First-principles data

We ran DFT-PBEsol on NiRhAl [P3m1] and found that its crystal density is 8.260 g/cm³, its mean NN distance is 2.464 Å, its a is 2.710 Å, its lattice parameter c is 5.962 Å and its average distance from the Rh site to its 12 nearest neighbors is 2.644 Å. When cubic Laves phase lanthanum dialuminide is calculated with DFT-PBE, the V/N is 22.5 Å³ per atom. We ran DFT (LDA) on NiIr3 [P4/mmm, tetragonal] and found that its c13 is 267.1 GPa, its c33 is 480.0 GPa, its c44 is 246.6 GPa, its Poisson's ratio (Hill) is 0.267, its isotropic aggregate V_P is 5.563 km s⁻¹ and its v_t (polycrystal) is 3.136 km s⁻¹. When akimotoite (magnesium metasilicate) (under 9 GPa pressure) is calculated with rigid-ion Morse (force field), the V/N is 8.9 Å³ per atom. When MgSiO3 (R-3) at ambient pressure is measured, the volume is 8.75 Å³/atom (diffraction). When rutile tin dioxide [P42/mnm, tetragonal] (-2.4% equibiaxial strain in (001)) is calculated with PET-MAD-S 1.6 (machine-learned potential), the strain energy per atom is 14.54 meV per atom and the direction-averaged in-plane stress σ_ip (positive for tension) is -8.307 GPa. When B1 sodium fluoride (under 4.5 GPa pressure) is calculated with GW (G₀W₀@PBEsol), the calculated lowest direct bandgap is 11.14 eV. In the lab, NaF (Fm-3m) at ambient pressure shows an optical gap of 10.71 eV. When SrZnAsF [P4/nmm, tetragonal] is calculated with PET-OMAD-S (machine-learned potential), the c44 is 32.65 GPa, the Poisson's ratio (Hill) is 0.268, the isotropic aggregate V_P is 4.226 km s⁻¹, the v_t (polycrystal) is 2.381 km s⁻¹ and the Debye temperature from elastic wave velocities is 297.4 K. When 2H-silver (+3% axial strain in the [1-100] direction) is calculated with DFT-PBEsol, the a is 2.925 Å, the lattice parameter c is 4.657 Å, the crystal density is 10.63 g/cm³, the mean NN distance is 2.826 Å, the shortest center-to-vertex distance in the Ag coordination polyhedron is 2.826 Å and the maximum distance from Ag to its first-shell neighbors is 2.925 Å. Experimentally, unstrained Ag (P63/mmc) has a = 2.93, c = 4.79 Å (diffraction). Experimentally, unstrained Ag (cubic close-packed, Fm-3m) has a density of 10.5 g/cm³.